Simulation summary

optB88-vdW predicts that spessartine (Mn$_3$Al$_2$Si$_3$O$_{12}$) has an energy of formation of -2.6 eV per atom. In experiments on Mn3Al2Si3O12 (Ia-3d), the formation enthalpy is -5686.9 kJ/mol (spessartine, 298 K).

LDA gives orthorhombic CoP an energy of formation of -0.8 eV per atom. Measurements on it find a formation enthalpy of -125.6 kJ/mol (298 K, relative to white phosphorus).

LDA gives SnGeS3 [P21/c] an energy of formation of -0.4 eV per atom.

revPBE+D3 predicts that monoclinic BaIn$_2$O$_4$ [P2$_1$/c] has an energy of formation of -1.9 eV per atom.

r2SCAN predicts that corundum-type V2O3 [R-3c] has an energy of formation of -2.7 eV per atom. Experimentally, it has a formation enthalpy of -1218.8 kJ/mol (hexagonal, 298 K).

PBEsol predicts that NaSc(SeO3)2 [Pnma, No. 62] has an energy of formation of -1.8 eV per atom.

BEEF-vdW, with its ensemble's spread predicts that C15 ScNi$_2$ has an energy of formation of -0.5 eV per atom. As measured, it has a formation enthalpy of -129 kJ/mol (give or take 0.024, by direct synthesis calorimetry).

revPBE predicts that B2 TiFe has an energy of formation of -0.4 eV per atom. In the lab, it shows a formation enthalpy of -45 kJ/mol (at 298 K, by solution calorimetry).

HSE06 predicts that tetragonal EuVO$_4$ [I4$_1$/amd] has an energy of formation of -2.9 eV per atom.

optB88-vdW gives K2Si2O5 [Cc] an energy of formation of -2.7 eV per atom. Measurements on K2Si2O5 (Cc) find a formation enthalpy of -2508.7 kJ/mol, or -2.889 eV/atom (monoclinic, 298 K).

PBEsol predicts that cubic ErPdSb [F$\bar{4}$3m] has an energy of formation of -1.1 eV per atom.

r2SCAN+U predicts that tetragonal Gd$_2$CuO$_4$ [I4/mmm] has an energy of formation of -2.9 eV per atom.

PBE predicts that CrF2 [P21/c] has an energy of formation of -2.2 eV per atom. Experimentally, it has a formation enthalpy of -775.3 kJ/mol, or -2.678 eV/atom (monoclinic, 298 K).

vdW-DF3-opt2 gives rhombohedral RbTi$_2$(PO$_4$)$_3$ [R$\bar{3}$c] an energy of formation of -2.7 eV per atom.

BEEF-vdW gives scheelite-type BaMoO$_4$ [I4$_1$/a] an energy of formation of -2.6 eV per atom. As measured, it has a formation enthalpy of -1550 kJ/mol, or -2.67 eV/atom (scheelite, tetragonal, powder, 298.15 K, solution calorimetry).

optB86b-vdW gives HfMo2 [Fd-3m] an energy of formation of -0.2 eV per atom. Experiment gives HfMo2 (Fd-3m) a formation enthalpy of -19.2 kJ/mol, or -0.06633 eV/atom (powder, high-temperature direct synthesis calorimetry).